Simulation summary

compound, symmetry, case, measured, functional, remark, volume per atom [Å^3/atom]
Zr₃S₄Te₂, #164, -1% biaxial strain in the (0001) plane, -, rVV10, -, 25
zinc cyanamide, #166, -, "ZnCN2 (I-42d): volume = 13.16 Å³/atom (293 K, diffraction)", PET-MAD-S 1.6 (machine-learned potential), -, 11
GaCuSrBa, #160, -, -, vdW-DF3-opt1, -, 33
Ba3In2O6, I4/mmm, -1% biaxial strain in the (110) plane, unstrained Ba3In2O6 (I4/mmm): volume = 17.33 Å³/atom (diffraction), BEEF-vdW, -, 18
Al₂ScYN₄, #12, -, -, PET-OMat-S+D3(BJ) (machine-learned potential), -, 11
Bi2O2S, P-3m1, -2% biaxial strain in the (0001) plane, -, PET-OMat-S (machine-learned potential), -, 18
bcc SF6, Im-3m, -, SF6 (C2/m): volume = 12.64 Å³/atom (diffraction), r²SCAN+D3(BJ), doubtful: two programs disagree under rVV10, 14
Pb₈SSe₆Te, #65, -, -, PET-OMAD-S (machine-learned potential), -, 29
PbZnAg₂Te₄, #121, at 3 GPa, -, MACE-MPA-0 (machine-learned potential), -, 32
B1 zinc oxide, -, -, "ZnO (P63mc): volume = 11.90 Å³/atom (293 K, diffraction)", r2SCAN meta-GGA, -, 10
NiMgP, #194, -, -, r2SCAN meta-GGA, -, 15
IrLaSiP, #129, -, -, HSEsol, -, 19
Cr₂LaSi₂C, #123, -1% uniaxial strain along [001], -, DFT-LDA, -, 14
PdSn2, Pnnm, -, PdSn2 (I41/acd): volume = 21.37 Å³/atom (diffraction), DFT (PBEsol), -, 22
AgZn₃, #187, -, -, HISS, -, 15
SnIn₂Rh₂, #164, -, -, r²SCAN+SOC, -, 19